Relaxed structures from a DFT study of Bi on Be's site in BeO (P63mc)

They can include metastable forms and reference structures, such as a clean host or a free molecule. Learned potentials proposed many of the starting structures, and made any amorphous part.

A periodic cell (Be51BiO52, charge -3), relaxed in r2SCAN with forces of up to 0.18 eV/Å left:
104
Lattice="6.7271 6.991 0 -2.6908 9.3213 0 4.0363 2.3303 8.741" pbc="T T T"
Bi 0.106 1.476 0.517
O 0.033 6.172 1.635
O 2.706 6.214 1.642
O 1.344 8.513 1.637
O 3.931 8.524 1.609
O 2.769 10.861 1.642
O 5.362 10.985 1.62
O 1.342 13.16 1.643
O 4.004 13.226 1.636
O 1.379 3.936 1.711
O 5.312 6.146 1.705
O -1.247 8.365 1.658
O 0.207 10.837 1.665
Be -1.108 9.942 2.1
Be 5.364 12.478 2.147
Be 2.688 3.067 2.168
Be 4.009 5.377 2.183
Be 1.38 5.45 2.169
Be 0.05 7.687 2.181
Be 2.663 7.755 2.152
Be 1.459 10.061 2.17
Be 4.12 10.064 2.168
Be 2.696 12.41 2.163
Be 4.028 14.776 2.162
Be 5.173 7.717 2.323
Be 6.667 10.292 2.337
O 6.159 8.866 2.549
O 8.101 7.73 3.747
O 2.689 3.086 3.826
O 3.995 5.36 3.838
O 1.359 5.501 3.807
O 0.007 7.76 3.834
O 2.656 7.778 3.812
O 1.378 10.069 3.803
O 4.067 10.08 3.836
O 2.692 12.411 3.817
O 5.367 12.473 3.807
O 4.031 14.756 3.805
O 5.175 7.593 3.98
Be 6.65 8.585 4.048
O 6.762 10.359 3.987
Be 2.682 6.234 4.335
Be -0.009 10.841 4.31
Be 2.708 10.84 4.333
Be 4.044 13.221 4.329
Be 5.371 15.541 4.343
Be 4.02 3.842 4.38
Be 1.379 3.972 4.386
Be 5.353 6.131 4.391
Be 1.339 8.534 4.363
Be 3.994 8.513 4.419
Be 5.373 10.932 4.413
Be 6.727 13.213 4.36
O 2.648 6.247 5.929
O 2.682 10.819 5.939
O 4.072 13.214 5.937
O 6.733 17.806 5.906
O 4.04 3.863 6.03
O 5.441 6.172 5.976
O 1.334 8.532 5.999
O 4.018 8.539 6.045
O 6.726 8.551 5.978
O 5.345 10.893 6.037
O 8.069 10.943 5.968
O 6.719 13.211 6
O 5.385 15.528 5.985
Be 2.621 3.062 6.476
Be 4.03 5.507 6.49
Be 5.41 7.749 6.548
Be 8.056 7.786 6.537
Be 1.326 10.091 6.51
Be 6.736 10.084 6.528
Be 2.744 12.385 6.462
Be 8.086 12.442 6.528
Be 4.046 14.74 6.53
Be 6.717 14.761 6.537
Be 2.688 7.762 6.577
Be 4.026 10.085 6.57
Be 5.384 12.43 6.564
O 4.014 6.009 7.899
O 8.923 9.796 7.886
O 3.075 12.192 7.941
O 6.742 5.399 8.166
O 8.039 7.65 8.2
O 5.455 7.816 8.206
O 2.609 7.867 8.204
O 4.052 10.022 8.197
O 6.629 10.112 8.181
O 5.475 12.431 8.199
O 8.094 12.44 8.161
O 6.723 14.744 8.188
O 8.048 17.088 8.153
Be 5.336 6.164 8.722
Be 4.061 8.505 8.705
Be 6.756 8.548 8.7
Be 9.403 8.584 8.724
Be 2.707 10.834 8.704
Be 8.056 10.832 8.659
Be 5.359 10.861 8.713
Be 4.075 13.174 8.713
Be 6.78 13.193 8.725
Be 9.437 13.254 8.684
Be 5.359 15.492 8.722
Be 8.032 15.573 8.721

A periodic cell (Be111BiO112, charge +3), relaxed in r2SCAN with forces of up to 0.14 eV/Å left:
224
Lattice="-1.3454 11.6517 -4.3705 -9.4179 6.991 4.3705 9.4179 -2.3303 8.741" pbc="T T T"
O -1.346 8.555 -2.72
O -2.697 10.877 -2.716
O 0.006 10.876 -2.716
O -4.038 13.201 -2.716
Be -1.347 10.084 -2.154
Be -2.803 12.364 -2.068
O 0.001 3.486 -0.595
O -1.375 5.514 -0.536
O -2.698 7.794 -0.534
O 0.001 7.794 -0.531
O -4.04 10.104 -0.529
O -1.347 10.109 -0.525
O 1.346 10.106 -0.529
O -5.379 12.424 -0.528
O -2.705 12.421 -0.491
O -6.708 14.741 -0.534
Bi 0.002 1.553 -0.146
Be -1.459 4.053 0.043
Be -2.719 6.268 0.008
Be 0 6.27 0.009
Be -4.035 8.555 0.004
Be -1.347 8.557 0.012
Be 1.35 8.557 0.01
Be -5.376 10.879 0.009
Be -2.694 10.859 0.038
Be 0.001 10.859 0.038
Be 2.687 10.878 0.008
Be -6.719 13.203 0.003
Be -4.051 13.209 0.037
Be -1.346 13.202 0.044
Be -8.042 15.485 0.007
Be -5.373 15.529 0.009
Be -9.329 17.682 0.042
O -6.697 8.553 1.628
O -8.051 10.899 1.627
O -4.027 3.88 1.651
O -1.34 3.891 1.657
O 1.342 3.89 1.659
O -5.375 6.212 1.656
O -2.69 6.222 1.657
O 0.001 6.22 1.657
O 2.692 6.218 1.66
O -1.341 8.548 1.657
O 1.344 8.547 1.658
O 4.034 8.546 1.658
O -4.022 8.55 1.652
O -5.38 10.876 1.663
O -2.692 10.873 1.669
O -0.006 10.873 1.667
O 2.675 10.879 1.652
O -9.417 13.213 1.655
O -6.715 13.216 1.652
O -4.038 13.207 1.669
O -1.347 13.205 1.665
O -8.065 15.533 1.656
O -5.376 15.539 1.655
O 0.001 1.555 1.875
Be -2.704 3.115 2.217
Be 2.704 3.113 2.218
Be -4.026 5.437 2.192
Be 4.031 5.43 2.193
Be -1.349 5.479 2.211
Be 1.35 5.477 2.212
Be -5.33 7.761 2.175
Be -2.678 7.779 2.194
Be 0 7.781 2.197
Be 2.681 7.772 2.193
Be -6.709 10.11 2.166
Be -4.029 10.1 2.196
Be -1.347 10.098 2.204
Be 1.331 10.098 2.196
Be 3.986 10.093 2.176
Be -5.377 12.433 2.195
Be -2.692 12.426 2.203
Be -0.001 12.425 2.202
Be -8.053 12.478 2.175
Be -9.413 14.769 2.192
Be -6.714 14.766 2.192
Be -4.043 14.755 2.196
Be -8.042 17.066 2.208
Be 1.457 0.712 2.303
Be 0 3.235 2.304
O 4.039 0.779 3.844
O -2.681 3.101 3.847
O 2.683 3.098 3.848
O 5.378 3.105 3.841
O -6.675 5.374 3.834
O -4.014 5.426 3.84
O 4.019 5.413 3.84
O -7.744 7.579 3.775
O 5.332 7.703 3.834
O -5.301 7.758 3.836
O -2.667 7.767 3.844
O -0.001 7.763 3.849
O 2.672 7.757 3.842
O 6.4 9.912 3.775
O -6.757 10.082 3.846
O -4.038 10.098 3.847
O -1.353 10.098 3.849
O 1.319 10.096 3.843
O 3.956 10.089 3.834
O -5.384 12.428 3.846
O -2.692 12.429 3.848
O -0.003 12.429 3.846
O -8.042 12.505 3.837
O -6.716 14.783 3.842
O -4.04 14.758 3.842
O 1.36 0.769 3.879
O 0.001 3.122 3.881
O -1.339 5.436 3.85
O 1.34 5.434 3.852
Be -2.692 15.501 4.345
Be 2.706 1.556 4.408
Be 5.378 1.561 4.375
Be -1.358 3.892 4.405
Be 1.36 3.89 4.405
Be 4.033 3.873 4.381
Be -5.335 6.189 4.377
Be -2.682 6.218 4.375
Be 0 6.219 4.38
Be 2.687 6.209 4.375
Be 5.352 6.162 4.376
Be 6.64 8.362 4.411
Be -3.978 8.549 4.38
Be -1.336 8.55 4.375
Be 1.334 8.545 4.372
Be 3.993 8.521 4.375
Be -6.525 8.56 4.413
Be -5.348 10.893 4.384
Be -2.687 10.879 4.38
Be -0.016 10.876 4.378
Be 2.63 10.876 4.378
Be 5.178 10.893 4.412
Be -7.958 11.044 4.414
Be -4.032 13.2 4.375
Be -1.346 13.193 4.374
Be 1.34 13.198 4.372
Be -6.696 13.257 4.381
Be -5.38 15.546 4.373
O 6.698 -0.767 5.999
O 2.691 1.554 6.037
O 5.381 1.556 6.03
O -1.349 3.887 6.041
O 1.349 3.885 6.04
O 4.033 3.88 6.027
O 6.718 3.897 6.019
O -5.376 6.214 6.024
O -2.688 6.215 6.029
O 2.689 6.21 6.027
O 5.375 6.212 6.023
O -6.725 8.539 6.027
O -4.03 8.544 6.028
O -1.343 8.546 6.031
O 1.342 8.545 6.028
O 4.032 8.542 6.02
O -5.392 10.866 6.025
O -2.696 10.873 6.03
O -0.005 10.874 6.029
O 2.686 10.87 6.025
O -4.044 13.19 6.024
O -1.346 13.204 6.032
O 1.353 13.191 6.021
O -2.7 15.507 6
O 0 6.214 6.055
Be 6.709 0.79 6.537
Be 8.055 3.157 6.544
Be -1.364 5.43 6.535
Be 1.365 5.428 6.534
Be 0 7.793 6.528
Be -4.069 14.72 6.545
Be -1.345 14.737 6.536
Be 4.029 0.777 6.563
Be 0 3.1 6.561
Be 2.698 3.101 6.567
Be 5.377 3.114 6.557
Be -4.031 5.433 6.558
Be 4.036 5.428 6.558
Be 6.719 5.446 6.56
Be 5.35 7.744 6.577
Be -5.344 7.755 6.579
Be -2.686 7.772 6.553
Be 2.686 7.766 6.55
Be -4.032 10.098 6.564
Be -1.348 10.106 6.554
Be 1.336 10.103 6.556
Be 4 10.084 6.576
Be -2.694 12.42 6.556
Be 0.002 12.42 6.555
Be 2.693 12.418 6.56
O 4.038 0.776 8.213
O 6.757 0.763 8.215
O 0 3.102 8.206
O 2.694 3.105 8.211
O 5.384 3.11 8.212
O -4.036 5.444 8.207
O -1.343 5.44 8.232
O 1.344 5.439 8.231
O 4.039 5.437 8.206
O -2.694 7.774 8.203
O 0 7.767 8.229
O 2.696 7.771 8.2
O -1.348 10.103 8.207
O 1.346 10.102 8.207
O -2.694 12.429 8.211
O 0.003 12.428 8.212
O -1.345 14.792 8.216
Be 0.001 6.216 8.455
Be 1.348 3.849 8.716
Be 4.035 3.885 8.741
Be -2.72 6.234 8.715
Be 2.722 6.23 8.714
Be -1.372 8.566 8.712
Be 1.374 8.564 8.712
Be -2.698 10.875 8.739
Be -0.001 10.874 8.738
Be -1.345 13.166 8.749
Be 5.348 1.574 8.751
O 1.354 3.856 10.37
O -1.366 8.569 10.368
O -0.001 6.215 10.706
Be -1.469 5.367 10.772
Be 1.469 5.367 10.772
Be 0.001 7.912 10.771
Be 2.724 3.067 10.915

A periodic cell (Be111BiO112, charge +1), relaxed in r2SCAN:
224
Lattice="-1.3454 11.6517 -4.3705 -9.4179 6.991 4.3705 9.4179 -2.3303 8.741" pbc="T T T"
O -1.344 8.56 -2.722
O -2.694 10.892 -2.722
O 0.007 10.891 -2.721
O -4.021 13.193 -2.72
Be -1.344 10.104 -2.176
Be -2.75 12.393 -2.019
O 0.002 3.551 -0.695
O -1.388 5.539 -0.536
O -2.698 7.798 -0.536
O 0.002 7.8 -0.534
O -4.039 10.097 -0.531
O -1.346 10.115 -0.526
O 1.35 10.099 -0.531
O -5.382 12.425 -0.531
O -6.703 14.736 -0.536
O -2.739 12.4 -0.424
Bi 0.004 1.554 0.012
Be -1.396 4.037 -0.01
Be -2.717 6.265 0.006
Be 0.003 6.266 -0.001
Be -4.037 8.552 -0.001
Be -1.346 8.561 0.004
Be 1.355 8.555 0.004
Be -5.376 10.877 0.002
Be 0.01 10.854 0.05
Be -6.72 13.2 -0.001
Be -4.057 13.206 0.05
Be -1.343 13.203 0.03
Be -8.041 15.487 0.005
Be -9.311 17.744 -0.011
Be -2.7 10.854 0.05
O -4.017 8.549 1.648
O -6.68 8.56 1.607
O -8.036 10.908 1.606
O 2.673 10.88 1.647
O -6.713 13.219 1.647
O -5.376 15.54 1.65
O -4.02 3.877 1.651
O -1.326 3.882 1.651
O 1.33 3.879 1.652
O -5.37 6.209 1.655
O -2.688 6.221 1.657
O 0.003 6.221 1.652
O 2.696 6.217 1.66
O -1.339 8.547 1.654
O 1.348 8.546 1.655
O 4.034 8.546 1.656
O -5.371 10.88 1.655
O -2.689 10.863 1.682
O -0.004 10.863 1.681
O -9.418 13.215 1.652
O -4.043 13.212 1.681
O -1.344 13.204 1.674
O -8.065 15.532 1.657
O 0.002 1.554 2.149
Be -2.683 3.105 2.196
Be 2.688 3.102 2.197
Be -4.021 5.434 2.189
Be 4.031 5.425 2.19
Be -1.342 5.458 2.197
Be 1.348 5.456 2.197
Be -5.337 7.764 2.175
Be -2.676 7.775 2.193
Be 0.004 7.776 2.192
Be 2.685 7.769 2.193
Be -6.713 10.106 2.16
Be -4.031 10.097 2.199
Be -1.345 10.092 2.21
Be 1.337 10.096 2.2
Be 3.997 10.098 2.176
Be -5.38 12.433 2.198
Be -2.69 12.427 2.2
Be 0.001 12.427 2.2
Be -8.054 12.468 2.175
Be -9.415 14.771 2.187
Be -6.714 14.767 2.19
Be -4.042 14.762 2.203
Be -8.053 17.08 2.194
Be 1.41 0.74 2.351
Be 0.002 3.18 2.353
O -7.688 7.547 3.675
O 6.348 9.88 3.677
O 4.045 0.78 3.84
O -2.674 3.099 3.846
O 2.682 3.096 3.848
O 5.38 3.107 3.837
O -6.66 5.349 3.834
O -4.007 5.424 3.837
O -1.338 5.441 3.845
O 1.347 5.437 3.844
O 4.019 5.408 3.839
O 5.321 7.679 3.832
O -5.271 7.758 3.833
O -2.659 7.77 3.842
O 0.004 7.766 3.842
O 2.672 7.756 3.841
O -6.747 10.087 3.831
O -4.037 10.1 3.847
O 1.318 10.096 3.846
O 3.931 10.09 3.834
O -5.381 12.427 3.845
O -2.69 12.427 3.847
O 0.002 12.428 3.846
O -8.026 12.529 3.835
O -6.71 14.786 3.84
O -4.042 14.757 3.841
O 1.398 0.747 3.946
O 0.002 3.164 3.949
O -1.351 10.097 3.853
Be -2.689 15.514 4.346
Be 4.036 -0.773 4.371
Be 2.717 1.553 4.42
Be 5.385 1.559 4.369
Be -4.022 3.875 4.372
Be -1.356 3.905 4.422
Be 1.362 3.902 4.422
Be 4.031 3.87 4.376
Be -5.336 6.19 4.367
Be -2.674 6.218 4.375
Be 0.005 6.218 4.38
Be 2.687 6.207 4.375
Be 5.356 6.164 4.374
Be 6.626 8.424 4.359
Be -6.568 8.515 4.36
Be -3.979 8.548 4.379
Be -1.33 8.546 4.379
Be 1.336 8.543 4.377
Be 4 8.523 4.366
Be 5.227 10.848 4.361
Be -5.373 10.879 4.377
Be -2.691 10.877 4.378
Be -0.013 10.876 4.378
Be 2.639 10.876 4.38
Be -8.018 11.027 4.362
Be -4.033 13.199 4.373
Be -1.343 13.198 4.372
Be 1.347 13.201 4.373
Be -6.696 13.253 4.38
Be -5.375 15.549 4.373
O 6.686 -0.76 5.978
O 5.379 1.559 6.025
O 4.038 3.882 6.025
O 6.718 3.902 6.015
O -5.374 6.214 6.019
O -2.683 6.217 6.026
O 0.004 6.214 6.033
O 2.691 6.213 6.027
O 5.378 6.213 6.024
O -6.738 8.531 6.02
O -4.029 8.546 6.026
O -1.337 8.545 6.029
O 1.344 8.544 6.028
O 4.036 8.544 6.016
O -5.394 10.862 6.024
O -2.695 10.872 6.026
O -0.002 10.874 6.025
O 2.689 10.87 6.027
O -4.044 13.185 6.02
O -1.344 13.195 6.026
O 1.357 13.186 6.019
O -2.698 15.491 5.979
O 2.701 1.559 6.052
O -1.354 3.895 6.055
O 1.36 3.892 6.055
Be 6.719 0.786 6.53
Be 8.056 3.147 6.544
Be 2.69 7.767 6.549
Be -4.058 14.725 6.545
Be -1.343 14.744 6.53
Be 4.037 0.778 6.566
Be 0.002 3.106 6.561
Be 2.702 3.108 6.573
Be 5.381 3.114 6.556
Be -4.028 5.437 6.553
Be -1.341 5.445 6.571
Be 1.348 5.443 6.571
Be 4.036 5.432 6.556
Be 6.723 5.45 6.556
Be -5.361 7.761 6.564
Be -2.684 7.771 6.552
Be 0.003 7.767 6.561
Be 5.367 7.758 6.563
Be -4.035 10.096 6.56
Be -1.345 10.101 6.553
Be 1.34 10.099 6.556
Be 4.021 10.089 6.564
Be -2.692 12.42 6.555
Be 0.004 12.421 6.556
Be 2.701 12.418 6.558
O 4.039 0.776 8.214
O 6.751 0.768 8.202
O 0.003 3.098 8.2
O 2.702 3.104 8.211
O 5.383 3.11 8.21
O -4.037 5.443 8.199
O -1.339 5.444 8.23
O 1.344 5.443 8.23
O 4.043 5.433 8.201
O -2.693 7.777 8.193
O 0.003 7.766 8.224
O 2.701 7.774 8.191
O -1.346 10.107 8.199
O 1.346 10.105 8.2
O -2.69 12.427 8.207
O 0.004 12.426 8.21
O -1.343 14.781 8.201
Be 5.376 1.56 8.743
Be 1.35 3.862 8.716
Be 4.039 3.883 8.742
Be -2.707 6.23 8.714
Be 0.003 6.218 8.745
Be 2.714 6.225 8.714
Be -1.36 8.561 8.712
Be 1.366 8.558 8.712
Be -2.693 10.877 8.736
Be -0.001 10.874 8.736
Be -1.343 13.194 8.74
O -1.376 8.578 10.347
O 1.359 3.839 10.35
O 0.003 6.216 10.488
Be -1.458 5.372 10.815
Be 1.464 5.371 10.815
Be 0.002 7.903 10.815
Be 2.718 3.072 10.916

A periodic cell (Be111BiO112, charge -1), relaxed in r2SCAN with forces of up to 0.24 eV/Å left:
224
Lattice="-1.3454 11.6517 -4.3705 -9.4179 6.991 4.3705 9.4179 -2.3303 8.741" pbc="T T T"
O -1.342 8.551 -2.72
O -2.691 10.896 -2.721
O 0.017 10.874 -2.715
O -4.08 13.194 -2.647
Be -1.335 10.113 -2.189
Be -2.776 12.409 -2
O 0.094 3.624 -0.775
O -1.388 5.511 -0.518
O -2.694 7.792 -0.532
O 0.003 7.791 -0.527
O -4.038 10.088 -0.533
O -1.343 10.109 -0.524
O 1.36 10.088 -0.527
O -5.4 12.416 -0.513
O -6.701 14.724 -0.529
O -2.772 12.379 -0.395
Be -1.365 3.886 -0.001
Be -2.705 6.242 0.01
Be -0.003 6.237 0.001
Be -4.037 8.545 0.003
Be 1.359 8.549 0.006
Be -1.343 8.555 0.003
Be -5.374 10.872 0.003
Be 0.021 10.851 0.041
Be -6.724 13.193 0.007
Be -8.044 15.478 0.014
Be -5.375 15.53 0.008
Bi -0.173 1.657 0.146
Be -2.701 10.844 0.053
Be -4.071 13.204 0.057
O -6.669 8.582 1.571
O -8.007 10.912 1.571
O -4.038 3.888 1.657
O -1.354 3.937 1.725
O 1.324 3.879 1.653
O -5.381 6.216 1.659
O -2.699 6.236 1.665
O 0.007 6.226 1.661
O 2.705 6.219 1.667
O -1.333 8.546 1.657
O 1.358 8.544 1.659
O 4.048 8.548 1.663
O -4.019 8.55 1.651
O -5.354 10.885 1.653
O -2.68 10.857 1.687
O 0.005 10.857 1.681
O 2.686 10.879 1.653
O -9.415 13.203 1.66
O -6.711 13.218 1.656
O -4.045 13.217 1.69
O -1.341 13.2 1.653
O -8.065 15.517 1.669
O -5.381 15.543 1.657
Be -2.693 3.112 2.211
Be 2.679 3.087 2.18
Be -4.033 5.44 2.193
Be 1.349 5.447 2.19
Be 4.036 5.42 2.188
Be -1.355 5.471 2.208
Be -5.367 7.77 2.201
Be -2.683 7.779 2.194
Be 0.011 7.773 2.19
Be 2.701 7.772 2.198
Be -6.705 10.101 2.154
Be -4.027 10.094 2.201
Be -1.337 10.09 2.208
Be 1.352 10.097 2.2
Be 4.033 10.109 2.206
Be -5.377 12.43 2.202
Be -2.683 12.429 2.186
Be 0.001 12.427 2.184
Be -8.05 12.452 2.187
Be -9.416 14.76 2.195
Be -6.715 14.764 2.199
Be -4.045 14.765 2.204
Be -8.063 17.08 2.185
Be 1.389 0.75 2.298
O -0.014 1.563 2.296
Be -0.026 3.195 2.376
O -7.545 7.456 3.549
O 6.348 9.761 3.597
O 4.053 0.774 3.837
O 2.681 3.093 3.845
O 5.382 3.106 3.833
O -6.652 5.307 3.85
O -4.005 5.427 3.843
O 1.355 5.448 3.844
O 4.02 5.398 3.837
O 5.322 7.642 3.836
O -5.236 7.771 3.849
O -2.646 7.779 3.846
O 0.014 7.772 3.842
O 2.685 7.764 3.842
O -6.707 10.1 3.814
O -4.019 10.106 3.847
O 1.332 10.097 3.845
O 3.965 10.107 3.849
O -5.37 12.43 3.848
O -2.684 12.427 3.839
O 0 12.425 3.838
O -7.998 12.551 3.846
O -6.698 14.791 3.849
O -4.042 14.755 3.837
O 1.424 0.728 3.946
O -2.681 3.105 3.872
O -1.341 5.467 3.865
O -1.339 10.098 3.852
O 0.002 3.204 3.979
Be 0.006 1.547 4.332
Be -7.977 6.172 4.322
Be 6.662 8.414 4.326
Be -6.656 8.48 4.324
Be -7.996 11.004 4.329
Be -2.681 15.508 4.333
Be 4.043 -0.776 4.374
Be 2.718 1.543 4.409
Be 5.384 1.556 4.362
Be -1.362 3.921 4.43
Be 1.368 3.91 4.422
Be 4.028 3.863 4.37
Be -5.355 6.199 4.359
Be -2.681 6.229 4.38
Be 0.009 6.223 4.381
Be 2.696 6.213 4.37
Be 5.362 6.152 4.376
Be -1.321 8.547 4.379
Be 1.35 8.548 4.375
Be 4.032 8.545 4.363
Be -3.978 8.553 4.384
Be -5.371 10.867 4.369
Be -2.683 10.879 4.374
Be 0 10.876 4.374
Be 2.673 10.88 4.379
Be -4.027 13.198 4.371
Be -1.34 13.197 4.365
Be 1.341 13.204 4.375
Be -6.685 13.256 4.386
Be -5.366 15.555 4.381
O -2.685 15.463 5.941
O 6.7 -0.757 5.971
O 2.702 1.559 6.046
O 5.364 1.569 6.002
O 4.038 3.883 6.018
O 6.724 3.891 6.02
O -5.374 6.211 6.021
O -2.685 6.222 6.031
O 0.009 6.217 6.031
O 2.698 6.213 6.019
O 5.386 6.205 6.025
O -6.721 8.528 6.027
O -1.332 8.543 6.028
O 1.349 8.544 6.023
O 4.041 8.541 6.017
O -4.018 8.55 6.032
O -5.391 10.862 6.021
O -2.69 10.867 6.023
O -0.001 10.869 6.021
O 2.677 10.873 6.029
O -4.038 13.178 6.017
O -1.342 13.176 6.016
O 1.35 13.187 6.021
O -1.359 3.901 6.061
O 1.367 3.896 6.053
Be 6.708 0.794 6.527
Be 0.004 3.099 6.541
Be 2.703 7.768 6.54
Be -1.335 14.737 6.522
Be 4.038 0.78 6.566
Be 2.705 3.106 6.57
Be 5.38 3.113 6.559
Be 8.064 3.116 6.576
Be -4.034 5.442 6.555
Be -1.34 5.449 6.574
Be 1.353 5.444 6.569
Be 4.043 5.431 6.554
Be 6.732 5.441 6.561
Be -5.37 7.765 6.552
Be -2.683 7.773 6.556
Be 0.01 7.766 6.562
Be 5.38 7.763 6.554
Be -4.036 10.095 6.557
Be -1.342 10.098 6.554
Be 1.342 10.102 6.553
Be 4.011 10.094 6.572
Be -2.687 12.415 6.556
Be 0.007 12.418 6.558
Be 2.695 12.423 6.561
Be -4.038 14.727 6.552
O 4.016 0.783 8.212
O 6.645 0.833 8.151
O 0.004 3.089 8.175
O 2.702 3.103 8.202
O 5.365 3.132 8.21
O -4.03 5.444 8.201
O -1.335 5.443 8.22
O 1.349 5.442 8.211
O 4.044 5.434 8.192
O -2.688 7.775 8.19
O 0.009 7.766 8.211
O 2.708 7.773 8.172
O -1.344 10.099 8.197
O 1.343 10.104 8.195
O -2.686 12.409 8.207
O 0.006 12.404 8.213
O -1.333 14.734 8.184
Be 6.736 -0.751 8.741
Be 5.355 1.575 8.735
Be 1.347 3.859 8.707
Be 4.031 3.891 8.749
Be -2.697 6.228 8.722
Be 2.714 6.228 8.709
Be -1.352 8.552 8.719
Be 1.375 8.555 8.702
Be -2.687 10.868 8.743
Be -0.001 10.864 8.746
Be -1.332 13.193 8.736
Be 0.011 6.215 8.764
O 1.342 3.816 10.309
O -1.372 8.569 10.338
O 0.007 6.215 10.447
Be -1.418 5.357 10.817
Be 1.463 5.368 10.847
Be 0.033 7.879 10.816
Be 2.697 3.093 10.94
